Computed values

formula & space group & case & experiment & functional & remark & result \\
\hline
C$_{12}$H$_{20}$CoN$_{2}$O$_{12}$ & C2/m & at a pressure of 2 GPa & - & HLE16 & - & largest spin moment on one atom 2.687 μB \\
FeHfLiO$_{6}$Sn & R3 & - & - & r2SCAN & not the ground state & largest spin moment on one atom 4.067 μB \\
F$_{6}$LiRbRh & P312 & - & - & TASK & - & largest spin moment on one atom 0.711 μB \\
C$_{14}$H$_{20}$MnN$_{2}$O$_{10}$ & P$\bar{1}$ & - & - & PBEsol+SOC & - & largest spin moment on one atom 4.513 μB; largest orbital moment on one atom, in size 0.000 μB \\
Ca$_{2}$O$_{6}$RuSc & C2/m & - & - & HSE06 & - & largest spin moment on one atom 2.187 μB \\
orthorhombic CrO$_{3}$Y & - & - & ordered moment 2.45 μB (orthorhombic perovskite, for Cr, 12 K, neutron powder diffraction) & HSE06 & not the ground state & largest spin moment on one atom 2.839 μB \\
Na$_{4}$NiO$_{4}$ & C2/m & - & - & HSE06 & - & largest spin moment on one atom 1.015 μB \\
CrF$_{6}$Ni & R$\bar{3}$ & -3% equibiaxial strain in (0001), other strain components zero & - & LDA+U & - & largest spin moment on one atom 1.921 μB \\
PuAl3 & Pm-3m & +1.5% biaxial strain in the (001) plane & - & r2SCAN & doubtful: the result may have an error that comes from the set-up or the analysis & largest spin moment on one atom 4.939 μB \\
Na2Li2MoO4 & C2/m & - & - & PBEsol+SOC & - & largest spin moment on one atom 1.604 μB; largest orbital moment on one atom, in size 0.066 μB \\
BiEuLi & P6$_{3}$/mmc & at the lattice parameters of LiBaBi & - & r²SCAN+SOC & - & largest spin moment on one atom 6.594 μB; largest orbital moment on one atom, in size 0.081 μB \\
MgMn$_{2}$PbTe$_{4}$ & R3m & at the lattice parameters of MgHgMn$_{2}$Te$_{4}$ & - & r2SCAN & - & largest spin moment on one atom 4.557 μB \\